DFT results

B20-type manganese monogermanide ((001) in-plane biaxial strain of +0.75%) was studied in MACE-MPA-0 (machine-learned potential), where its E(ε) − E(0) equals 1.179 meV atom⁻¹ and its average in-plane stress (σxx + σyy)/2 (tensile > 0) equals 1.848 GPa.
Within GGA-PBEsol, SnPb3STe3 [P4/mmm] ((001) in-plane biaxial strain of +1%) is found to have an E(ε) − E(0) of 2.515 meV atom⁻¹ and an average in-plane stress (σxx + σyy)/2 (tensile > 0) of 1.292 GPa.
Within GGA-PBEsol, Zr3GeO8 [I-42m] is found to have a GH of 65.83 GPa, a polycrystalline Young's modulus (Hill) of 179.2 GPa, a second-order elastic constant C11 of 390.6 GPa, a second-order elastic constant C12 of 185.4 GPa and a second-order elastic constant C13 of 116.5 GPa.
GaEuO3 [C2/m] (-1.6% uniaxial deformation along [100]) was studied in GGA-PBEsol, where its electronic DOS in a window of about ±0.2 eV centered on the Fermi energy equals 0.886 states/eV per atom, its spin polarisation in the vicinity of the Fermi level equals 100 %, its max. atomic spin moment ms equals 5.951 μB, its E(ε) − E(0) equals 1.362 meV atom⁻¹ and its tension-positive uniaxial stress equals -1.942 GPa.
InScN2 [P4/mmm] was studied in DFT-LDA (remark: doubtful), where its hole effective mass mh* harmonically averaged over directions equals 0.525 m_e.
Within GGA-PBEsol, ReC2 [P6_3/mmc] (same cell size and shape as ReB2) is found to have an electronic DOS in a window of about ±0.2 eV centered on the Fermi energy of 0.591 states/eV per atom, a ħω_p (directional average) of 8.345 eV, an ωp (basal plane) of 7.830 eV, an intraband plasma frequency ωp (E ∥ c) of 9.290 eV, a product of resistivity and electron mean free path, averaged over directions of 4.629 10⁻¹⁶ Ω m² and a basal-plane ρλ of 5.702 10⁻¹⁶ Ω m².
AuPd6Mg [P4/mmm] was studied in rSCAN (remark: doubtful: it includes the strain energy of another functional's geometry), where its enthalpy of formation equals -0.27 eV per atom.
Within GGA-PBE, Ga3In4As7 [R3m] is found to have a cell volume per atom of 27.1 Å³/atom.
Within HSE, zinc-blende CdSe [F-43m] (on the lattice of HgSe) is found to have a calculated bandgap energy of 1.11 eV. Experiment gives unstrained CdSe (zincblende, F-43m) a band gap of 1.7 eV (300 K).
Within MACE-MPA-0 (machine-learned potential), AlTi6SiC4 [P-6m2] (pressurized to 2 GPa) is found to have a cell volume per atom of 12.2 Å³/atom.
TlF (thallous fluoride) [Pm-3m] was studied in PET-MAD-S 1.6 (machine-learned potential), where its cell volume per atom equals 18.9 Å³/atom. Measurements on TlF (Pma2) find a volume of 20.52 Å³/atom (diffraction).
Within r²SCAN, WTiO4 [I-4m2] is found to have a cell volume per atom of 10.9 Å³/atom.
Within GGA-PBEsol, Rh3Cr [Pm-3m] is found to have a net spin moment of 0.29 Bohr magnetons per atom.
V2CrScO8 [C2/m] was studied in r²SCAN, where its max. atomic spin moment ms equals 2.830 μB.
Within GGA-PBEsol, beta-AlGaO3 ([001], [010] shear strain component = +3.6%) is found to have a mean nearest-neighbour distance of 1.847 angstrom, a shortest Al–X distance (X in the first shell) of 1.856 angstrom and a longest Al bond length in the first coordination shell of 2.041 angstrom.
hcp Li [P63/mmc] (-2% uniaxial strain along [11-20]) was studied in GGA-PBE, where its cell volume per atom equals 20.0 Å³/atom. In experiments on unstrained Li (P63/mmc), the volume is 21.34 Å³/atom (78 K, diffraction).